When L12 TaRh3 (uniaxial [110] strain of -1.2%) is calculated with r²SCAN+SOC, the average volume per atom is 14 Å3/atom. Measurements on unstrained TaRh3 (Pm-3m) find a volume of 14.38 Å³/atom (diffraction).

When K2Cd2OSe2 (C2/m, No. 12) is calculated with HSE06, the average volume per atom is 26 Å3/atom.

When Al2Ga2SiO8 (C2/m) is calculated with r²SCAN, the average volume per atom is 10 Å3/atom.

We ran PET-OMAD-S (machine-learned potential) on GaAl2P2Sb (Imm2, No. 44) and found that its average volume per atom is 23 Å3/atom.

When CaPdF6 (Fm-3m, No. 225) ((111) plane strained biaxially by +2%) is calculated with vdW-DF-cx, the average volume per atom is 18 Å3/atom. Measurements on unstrained CaPdF6 (R-3) find a volume of 14.18 Å³/atom (diffraction).

We ran r²SCAN-L on Al4N3P (Cm) and found that its average volume per atom is 12 Å3/atom.

We ran r²SCAN+SOC on HfZr5Rh4Cu2 (I4mm, No. 107) ((110) plane strained biaxially by +1.5%) and found that its average volume per atom is 18 Å3/atom.

We ran HSE06+D3 on Hg2I4BrCl (P1, No. 1) and found that its average volume per atom is 41 Å3/atom.